{"compound": "MgCdBr₂I₂", "space_group": "No. 25", "method": "PBE+D3(BJ)", "V/N [Å3/atom]": 35.9}
{"compound": "ZnCaCd₂Mg₂Se₆", "space_group": "No. 8", "method": "PBEsol", "electron effective mass m* [m_0]": 0.15}
{"compound": "Ga₃Y", "space_group": "No. 221", "method": "r2SCAN", "VRH Poisson's ratio": 0.259, "longitudinal wave velocity of the polycrystalline aggregate [km/s]": 4.457, "shear sound speed (polycrystalline) [km/s]": 2.544, "Debye temperature (elastic) [K]": 314.6}
{"compound": "wurtzite GaN", "space_group": "P63mc", "system": "-1% biaxial strain in the (0001) plane", "method": "PET-MAD-S 1.6 (machine-learned potential)", "total energy per atom referenced to zero strain [meV/atom]": 3.200, "half-trace of the in-plane stress tensor (compression negative) [GPa]": -4.500}
{"compound": "Mg2Cd3O5", "space_group": "R3m", "method": "MACE-MPA-0 (machine-learned potential)", "V/N [Å3/atom]": 15.1}
{"compound": "HgY", "space_group": "Pm-3m", "method": "PBE", "elastic stiffness constant C44 [GPa]": 35.78, "VRH Poisson's ratio": 0.317, "longitudinal wave velocity of the polycrystalline aggregate [km/s]": 3.316, "shear sound speed (polycrystalline) [km/s]": 1.717, "Debye temperature (elastic) [K]": 193.4}
{"compound": "TiO₂", "space_group": "No. 137", "system": "with the lattice vectors of ZrO₂", "method": "HSE06", "calculated Eg (direct) [eV]": 3.528, "measured": "unstrained TiO2 (anatase, I41/amd): smallest direct gap = 3.5 eV"}
{"compound": "ordered Ge₀.₃₇₅Si₀.₆₂₅", "space_group": "No. 25", "system": "+1% isotropic strain within the (001) plane", "method": "GFN1-xTB (tight binding)", "remark": "without LO-TO splitting", "ω_max(Γ) [1/cm]": 432}
{"compound": "ZrSnGe₂Si₂N₈", "space_group": "No. 6", "system": "+3% isotropic strain within the (010) plane", "method": "r2SCANh", "calculated Eg (direct) [eV]": 2.461}
{"compound": "rock-salt NaH", "system": "-2.4% strain applied along the [001] axis", "method": "PBEsol", "V/N [Å3/atom]": 13.6, "measured": "unstrained NaH (Fm-3m): volume = 14.53 Å³/atom (diffraction)"}
{"compound": "Gd₃BWO₉", "space_group": "No. 173", "method": "PBE+U", "a [Å]": 8.700, "c lattice constant [Å]": 5.486, "measured": "a = 8.565, c = 5.403 Å (hexagonal, 300 K, powder XRD)"}
{"compound": "InCsI₂", "space_group": "No. 164", "method": "PBE", "V/N [Å3/atom]": 51.8}
{"compound": "GeBiInTe₄", "system": "2D form, uniaxial strain of -1.2% parallel to the shortest primitive vector", "method": "HSE06", "remark": "doubtful: the cells may differ in a second way, such as a distortion that only some of them made, so their differences needn't come from the stated change", "electron affinity [eV]": 5.06}
{"compound": "ordered ZnSe₀.₄Te₀.₆", "space_group": "No. 8", "method": "r2SCAN", "electron effective mass m* [m_0]": 0.12}
{"compound": "AlGa₂N₂P", "space_group": "No. 156", "method": "PET-MAD-S 1.6 (machine-learned potential)", "remark": "without LO-TO splitting", "ω_max(Γ) [1/cm]": 744}
{"compound": "ordered In₀.₅Ga₀.₅N", "space_group": "No. 31", "system": "+2% strain applied along the [010] axis", "method": "PBE", "V/N [Å3/atom]": 13.9}
{"compound": "Zn₂EuNa", "space_group": "No. 123", "method": "PBE", "remark": "not the ground state", "D(EF) [states/eV per atom]": 0.883, "maximum local spin moment [Bohr magnetons]": 6.576}
{"compound": "Nb2S2SeTe", "space_group": "P3m1", "method": "rev-vdW-DF2", "V/N [Å3/atom]": 21.7}
{"compound": "Li3AlAs2Mo2O14", "space_group": "P-1", "system": "-2.4% uniaxial strain along [001]", "method": "PBE0@PBE", "calculated Eg (direct) [eV]": 5.458}
{"compound": "Ti₂N₂ClBr", "space_group": "No. 25", "system": "+0.75% isotropic strain within the (001) plane", "method": "PBE+D3(BJ)", "lowest zone-center optical phonon frequency (negative if imaginary) [1/cm]": 78.61}
{"compound": "SnZnSc₂O₆", "space_group": "No. 187", "method": "rigid-ion Morse (force field)", "V/N [Å3/atom]": 12.3}
{"compound": "As₂Se₃", "system": "2D form, with the lattice vectors of As₂S₃", "method": "HSE06@PBE", "calculated Eg (direct) [eV]": 2.165}
{"compound": "WS₂", "space_group": "No. 194", "system": "+0.5% isotropic strain within the (0001) plane", "method": "GW (G0W0@LDA)", "calculated band gap [eV]": 1.33, "measured": "unstrained WS2 (layer-type, P63/mmc): band gap = 1.35 eV"}
{"compound": "ordered Ga₀.₇₅Al₀.₂₅N", "space_group": "No. 156", "system": "+1.6% strain applied along the [0001] axis", "method": "GW (G0W0@PBEsol)", "calculated band gap [eV]": 3.44, "measured": "Ga0.75Al0.25N (alloy, P63mc): band gap = 3.95 eV (film, 106 nm, 300 K, spectroscopic ellipsometry)"}